{"compound": "ZnSbTe", "space_group": "Pmn2₁", "method": "PBEsol", "energy of formation [eV per atom]": -0.01}
{"compound": "zinc-blende cadmium sulfide", "space_group": "F4̄3m", "system": "+3% isotropic strain within the (111) plane", "method": "PBEsol", "lowest optical phonon at the zone centre (negative if imaginary) [cm⁻¹]": 217.2, "mean lattice thermal conductivity at 300 K [W/(m K)]": 16.07, "lattice thermal conductivity across the c axis at 300 K [W/(m K)]": 16.75, "lattice thermal conductivity along the c axis at 300 K [W/(m K)]": 14.72, "mean lattice thermal conductivity at 300 K with a single isotope of each element [W/(m K)]": 16.79, "observed": "unstrained CdS (P63mc): thermal conductivity 0.2 W/(cm K) (300 K); unstrained CdS (greenockite, P63mc): thermal conductivity 14 W/(m K) (in the basal plane); unstrained CdS (phase not stated): thermal conductivity 0.2 W/(cm K), or 20 W/(m K) (along c, 300 K, lattice part)"}
{"compound": "YSc2Ga3N6", "space_group": "P-3m1", "method": "r2SCAN", "theoretical band gap [eV]": 0.76}
{"compound": "NbMoAl₁₀", "space_group": "P312", "method": "r2SCAN", "resistivity at 300 K [μΩ cm]": 23.5}
{"compound": "InGaPSb", "space_group": "R3m", "method": "HSE06", "remark": "doubtful: it includes the strain energy of another functional's geometry", "energy of formation [eV per atom]": -0.16}
{"compound": "Rb2TlPO4", "space_group": "Imm2", "method": "PBEsol0", "theoretical band gap [eV]": 5.75}
{"compound": "ordered Mg₀.₂Cd₀.₈S", "space_group": "R3m", "system": "-3.6% biaxial strain parallel to (112̄0), zero out-of-plane strain", "method": "PBE0", "theoretical band gap [eV]": 3.15}
{"compound": "Al₃BP₄", "space_group": "P4̄m2", "system": "constrained to the Ga₃BP₄ lattice", "method": "HSE06", "theoretical smallest direct gap [eV]": 1.688}
{"compound": "zinc-blende beryllium selenide", "space_group": "F4̄3m", "system": "+1% biaxial strain parallel to (001), zero out-of-plane strain", "method": "PBEsol", "remark": "without LO-TO splitting", "top optical phonon [cm⁻¹]": 495, "observed": "BeSe (F-43m): highest zone-centre phonon 501 cm⁻¹ (film, Raman scattering)"}
{"compound": "Sr₂TiRuO₆", "space_group": "Fm3̄m", "method": "HSE06", "remark": "doubtful: the run may have ended in a false, metastable or unconverged electronic or spin state", "theoretical band gap [eV]": 0.00}
{"compound": "Ti₃Fe₃Ir₃InGa₂", "space_group": "Imm2", "method": "r2SCAN", "density [g/cm³]": 11.52, "mean distance to the nearest neighbour [Å]": 2.567, "lattice constant a [Å]": 4.263, "lattice constant b [Å]": 12.78, "lattice constant c [Å]": 6.044, "mean distance from Ga to its 8 nearest neighbours [Å]": 2.587}
{"compound": "Zn₂SCl₂", "space_group": "P3̄m1", "method": "PBEsol+D3", "energy of formation [eV per atom]": -0.98}